Computed values

| Compound | Symmetry | Case | experiment | Theory | V/N [Å3/atom] |
|---|---|---|---|---|---|
| HfSi (hafnium monosilicide) | P6₃/mmc | - | HfSi (Pnma): volume = 16.97 Å³/atom (diffraction) | PBE | 20.2 |
| MgLi | P-6m2 | under biaxial strain of -1.5% in the (10-10) plane | - | PBE | 20.8 |
| wurtzite CdSe | P63mc | -1% uniaxial strain along [0001] | unstrained CdSe (P63mc): volume = 28.05 Å³/atom (diffraction) | LDA | 26.9 |
| Nb2MoN3 | P-6m2 | +1.5% uniaxial strain along [1-100] | - | r2SCAN | 10.5 |
| Al₇Co₄Pt | Pmmm | - | - | PBE | 15.1 |
| Sc₂PbB₂S₇ | R32 | - | - | PBE | 30.2 |
| NbTiCN | P4/mmm | - | - | rev-vdW-DF2 | 10.4 |
| Pb2ZnTe3 | I4/mmm | - | - | PET-MAD-S 1.6 (machine-learned potential) | 31.9 |
| Fe₂RbF₇ | Cmmm | - | - | PBE+U | 13.6 |
| Mo₇W | P2/m | under biaxial strain of +1.6% in the (100) plane | - | MACE-MPA-0 (machine-learned potential) | 15.9 |
| MoW₂S₆O₃ | Cmmm | at p = 3 GPa | - | PBEsol | 21.9 |
| Chevrel-phase LaMo₆Se₈ | - | - | - | PBE | 21.3 |
| Pd2SnGe | Pmn21 | -3% uniaxial strain along [100] | - | PET-OMat-S (machine-learned potential) | 18.1 |
| SiPb | I-4m2 | - | - | PBEsol | 24.3 |
| Mg₂STe | P3m1 | - | - | LDA | 26.7 |
| rock-salt gadolinium(III) nitride | - | - | volume = 15.62 Å³/atom (diffraction) | PBEsol | 14.9 |